Formula  Space group  Case  Functional  Remark  Volume [Å³ per atom]  measured
ordered Cd<sub>0.4</sub>Zn<sub>0.6</sub>Se<sub>0.4</sub>Te<sub>0.6</sub>  R3m, No. 160  -  PET-OMAD-S (machine-learned potential)  -  28  -
YLuO<sub>3</sub>  R-3c, No. 167  -  DFT-PBEsol  -  14  -
WSSe  R3m, No. 160  -  optB88-vdW  -  20  -
AlB2-type YB2  P6/mmm  +1.5% uniaxial strain along [1-100]  DFT-PBEsol  -  12  unstrained YB2 (P6/mmm): volume 11.98 Å³/atom (diffraction)
cesium strontium trifluoride  Pm-3m, No. 221  -  DFT (r2SCAN)  -  22  -
NaSnS<sub>2</sub>  Fd-3m, No. 227  -  SevenNet-l3i5 (machine-learned potential)  -  23  -
GaAlNSb  Pmm2, No. 25  -  PET-OMAD-S (machine-learned potential)  -  18  -
copper(I) hydride  P6<sub>3</sub>mc, No. 186  -  SevenNet-0 (machine-learned potential)  -  8  volume 8.36 Å³/atom (diffraction)
TaWS<sub>4</sub>  P-6m2, No. 187  -  DFT (LDA)  -  18  -
HgSe  P3221  -  DFT (LDA)  -  24  HgSe (F-43m): volume 28.15 Å³/atom (diffraction)
TlAlBi<sub>2</sub>  P4/mmm, No. 123  -  PET-MAD-S 1.6 (machine-learned potential)  -  28  -
ordered Ge<sub>1.5</sub>Si<sub>1.5</sub>N<sub>4</sub>  P3, No. 143  +3% biaxial strain in the (11-20) plane  DFT-PBEsol  -  12  -
TiTa<sub>2</sub>W<sub>2</sub>Cr  C2/m, No. 12  -  PET-OMat-S (machine-learned potential)  -  16  -
Sn<sub>3</sub>SSe<sub>5</sub>  P3m1, No. 156  -  PBE+D3(BJ)  -  25  -
CaBAs  C2/m, No. 12  -1.2% biaxial strain in the (001) plane  DFT-PBEsol  -  20  -
Fe  I4/mmm  +2.4% uniaxial strain along [001]  DFT-PBEsol  -  10  unstrained Fe (Im-3m): volume 11.77 Å³/atom (300 K, diffraction)
ordered W<sub>0.75</sub>Mo<sub>0.25</sub>S<sub>1.75</sub>Se<sub>0.25</sub>  P3m1, No. 156  +2% biaxial strain in the (0001) plane  GFN1-xTB (tight binding)  -  18  -
full-Heusler MnPd<sub>2</sub>Ge  -  -  DFT (r2SCAN)  -  15  -
LiCuInS<sub>3</sub>  Imm2, No. 44  at 6 GPa  DFT-PBE  -  18  -
Co<sub>3</sub>Mn  Pm-3m, No. 221  +0.5% biaxial strain in the (001) plane  DFT-PBE  doubtful  10  -
Ti<sub>2</sub>Ru<sub>4</sub>RhAl<sub>3</sub>  P4mm, No. 99  -1.5% biaxial strain in the (110) plane  PET-OMAD-S (machine-learned potential)  -  13  -
Re3B  Cmcm  at 3 GPa  DFT (r2SCAN)  -  12  Re3B (Cmcm) at ambient pressure: volume 12.21 Å³/atom (diffraction)
Ag<sub>2</sub>CoBi  Fm-3m, No. 225  -  DFT-PBE  -  19  -
HfTaSi<sub>2</sub>  Pmmm, No. 47  -  MACE-MPA-0 (machine-learned potential)  -  17  -
TaTi<sub>4</sub>C<sub>5</sub>  R-3m, No. 166  -1.5% uniaxial strain along [0001]  DFT-PBEsol  -  10  -
ordered Sn<sub>0.1</sub>Si<sub>0.9</sub>  I-4m2, No. 119  -  DFT (LDA)  -  21  -
AgAu  R-3m, No. 166  -  DFT-PBEsol  -  17  -
RbOs<sub>2</sub>S<sub>6</sub>  Fd-3m, No. 227  -  PET-OMat-S (machine-learned potential)  -  25  -
Pb3Hf2TiO9  Pm  -  TPSS  -  14  -
Ga5InAsSb5  Pmm2  -  DFT (LDA)  -  28  -
Ca<sub>2</sub>TiGeN<sub>4</sub>  I-4, No. 82  -  DFT-PBEsol  -  14  -
NaMnFeF<sub>6</sub>  P321, No. 150  -  PBE+U  -  14  -